Simulation summary

When an atomically thin sheet of neptunium triiodide (NpI3) is calculated with HSE, the theoretical VBM–CBM gap is 2.21 eV. When CoZn8 (No. 189) is calculated with GGA-PBEsol, the theoretical VBM–CBM gap is 0.00 eV. We ran GGA-PBEsol on AuRh7 (Fm-3m) (-2.4% uniaxial strain along [110]) and found that its theoretical VBM–CBM gap is 0.00 eV. We ran GGA-PBEsol on Cu3Sn (P63/mmc) (-1.2% biaxial strain in the (11-20) plane) and found that its theoretical VBM–CBM gap is 0.00 eV. Experimentally, unstrained Cu3Sn (Cmcm) has a band gap of 0 eV (metallic, no gap). We ran LDA on YScCO (No. 186) and found that its theoretical VBM–CBM gap is 1.23 eV. We ran PBEsol+U on YLiO2 (P63/mmc) and found that its theoretical VBM–CBM gap is 3.30 eV. When Ga2Al2NP3 (Cm) (+2% biaxial strain in the (100) plane) is calculated with HSE, the theoretical VBM–CBM gap is 1.22 eV. We ran HSE06+D3(BJ) on TeSeO4 (No. 5) and found that its theoretical VBM–CBM gap is 3.13 eV.